NbRh<sub>4</sub>Te in I4/mmm | DFT (r2SCAN) | bulk modulus 65 GPa
Sr<sub>3</sub>Cu<sub>2</sub>Mo<sub>4</sub>O<sub>16</sub> in P1 | r²SCAN+U | bulk modulus 58 GPa
KCuGe in P213 | DFT (r2SCAN) | bulk modulus 41 GPa
Mg<sub>2</sub>RhPt<sub>2</sub> in I4/mmm | DFT (PBEsol) | bulk modulus 156 GPa
Pt<sub>3</sub>In<sub>2</sub> in Pnma | DFT (r2SCAN) | bulk modulus 159 GPa
NbVO<sub>4</sub> in Cmmm | DFT (r2SCAN) | bulk modulus 221 GPa
Sc<sub>3</sub>ZrC<sub>3</sub> in I4<sub>1</sub>32 | DFT (PBEsol) | bulk modulus 127 GPa
Pt<sub>9</sub>Au<sub>6</sub>B<sub>2</sub> in P31m | DFT (r2SCAN) | bulk modulus 207 GPa
Cd<sub>2</sub>Re<sub>2</sub>O<sub>7</sub> in Fd-3m | r²SCAN+rVV10 | bulk modulus 183 GPa
FePO<sub>4</sub> (iron(III) phosphate) in P-1 | r²SCAN+U+rVV10 | bulk modulus 42 GPa; vs observed: FePO4 (P3121): bulk modulus = 24.2 GPa (high-pressure neutron powder diffraction)
Pd<sub>4</sub>In<sub>3</sub>GaSb<sub>4</sub> in P-43m | DFT (r2SCAN) | bulk modulus 93 GPa
CdInPTe in R3m | r²SCAN+rVV10 | bulk modulus 54 GPa
Ca<sub>3</sub>IrO<sub>6</sub> in R-3 | DFT (r2SCAN) | bulk modulus 115 GPa
Y<sub>2</sub>Sc<sub>2</sub>HfN<sub>5</sub> in R-3m | DFT (PBEsol) | bulk modulus 206 GPa
Nd<sub>5</sub>NSe<sub>4</sub> in C2/m | DFT (PBEsol) | bulk modulus 86 GPa
DyGaO3 in Fddd | DFT (r2SCAN) | bulk modulus 166 GPa
LiFeSb<sub>2</sub>O<sub>7</sub> in Pnna | r²SCAN+U | bulk modulus 161 GPa
PtAlSi in P4/nmm | DFT (r2SCAN) | bulk modulus 162 GPa
Cs<sub>3</sub>Ti<sub>8</sub>O<sub>16</sub> in C2/m | DFT (r2SCAN) | bulk modulus 83 GPa
tetragonal TlInSe2 in I4/mcm | DFT (r2SCAN) | bulk modulus 28 GPa
Cs<sub>2</sub>BaTe<sub>2</sub> in P-3m1 | r²SCAN+rVV10 | bulk modulus 18 GPa
wurtzite-derived Mg<sub>2</sub>PN<sub>3</sub> | r²SCAN+rVV10 | bulk modulus 164 GPa
BaTeCl in Cmce | r²SCAN+rVV10 | bulk modulus 34 GPa
Zr<sub>2</sub>Se in Pnnm | r²SCAN+rVV10 | bulk modulus 129 GPa
K2La5In2Te6 in P63mc | r²SCAN+rVV10 | bulk modulus 39 GPa
ZnSe (zinc monoselenide) in P-3m1 | DFT (r2SCAN) | bulk modulus 18 GPa; vs observed: ZnSe (F-43m): bulk modulus = 62.5 GPa
LaCeN<sub>3</sub> in Cmcm | DFT (r2SCAN) | bulk modulus 147 GPa
Ga<sub>2</sub>GeSe<sub>2</sub> in P3m1 | r²SCAN+rVV10 | bulk modulus 35 GPa
CoAl5 in I4/mcm | DFT (r2SCAN) | bulk modulus 110 GPa
RbCuPdSe<sub>5</sub> in P2<sub>1</sub>/m | DFT (r2SCAN) | bulk modulus 26 GPa
Ti4SiB7 in P-3m1 | DFT (r2SCAN) | bulk modulus 230 GPa
Ca<sub>6</sub>FeCrN<sub>6</sub> in P-6 | DFT (r2SCAN) | bulk modulus 82 GPa